Computed values

According to r2SCAN, FeCoB [Pmma] has a V/N of 9.1 Å³ per atom.
At the r2SCAN+U level, CrNbO$_{4}$ (chromium orthoniobate) [Pbcn] shows a V/N of 10.8 Å³ per atom.
At the r2SCAN level, Cu$_{2}$Sr$_{3}$Si$_{2}$ [C2/m] shows a V/N of 25.7 Å³ per atom.
At the r2SCAN level, Ce$_{3}$PbNa$_{4}$S$_{8}$ [R-3m] shows a V/N of 24.6 Å³ per atom.
According to r2SCAN+rVV10, URbI$_{6}$ [C2/m] has a V/N of 46.2 Å³ per atom.
According to r2SCAN, IrNi$_{2}$La$_{2}$ [Immm] has a V/N of 19.7 Å³ per atom.
At the r2SCAN level, ZrAgZn [P63/mmc] shows a V/N of 17.6 Å³ per atom.
At the r2SCAN level, SnSb$_{4}$O$_{12}$ [I4/mmm] shows a V/N of 12.8 Å³ per atom.
According to r2SCAN, ordered Sr$_{0.5}$Ca$_{0.5}$Cu$_{5}$ [Pmmm] has a V/N of 15.2 Å³ per atom.
According to r2SCAN, BaAg2GaSn [P4/nmm] has a V/N of 25.1 Å³ per atom.
At the r2SCAN+U level, CsTiW2O8 [C2/m] shows a V/N of 19.6 Å³ per atom.
At the r2SCAN level, AlMn$_{3}$Zr$_{2}$ [C2/m] shows a V/N of 16.9 Å³ per atom.
According to r2SCAN, Sn$_{2}$RuY$_{3}$ [Pnma] has a V/N of 26.1 Å³ per atom.
According to r2SCAN, Rh$_{2}$La$_{2}$GeSi [P4mm] has a V/N of 21.7 Å³ per atom.
According to r2SCAN, CaPd3Zn2 [P6/mmm] has a V/N of 17.6 Å³ per atom.
At the r2SCAN level, barentsite (Na$_{7}$Al(CO$_{3}$)$_{2}$(HCO$_{3}$)$_{2}$F$_{4}$) shows a V/N of 10.8 Å³ per atom. Measurements on it find a volume of 10.98 Å³/atom (diffraction).
At the r2SCAN level, LaYAl4 [F-43m] shows a V/N of 21.4 Å³ per atom.
According to r2SCAN, Zn$_{3}$CuCa$_{2}$Ge$_{4}$ [P-4m2] has a V/N of 18.6 Å³ per atom.
According to r2SCAN+rVV10, NaLaP2Se6 [P-1] has a V/N of 26.3 Å³ per atom.
According to r2SCAN+rVV10, InTl$_{5}$I$_{6}$ [C2/m] has a V/N of 41.8 Å³ per atom.
According to r2SCAN, Ag$_{2}$GeS$_{3}$ [P2$_{1}$/c] has a V/N of 22.2 Å³ per atom. In the lab, Ag2GeS3 (Cmc21) shows a volume of 22.06 Å³/atom (diffraction).
At the r2SCAN+U level, PuThO$_{4}$ [R-3m] shows a V/N of 13.9 Å³ per atom.
At the r2SCAN level, SrMg2Ga [Cmcm] shows a V/N of 26.5 Å³ per atom.
According to r2SCAN, Pd$_{2}$BaAs$_{2}$ [P2$_{1}$/m] has a V/N of 21.2 Å³ per atom.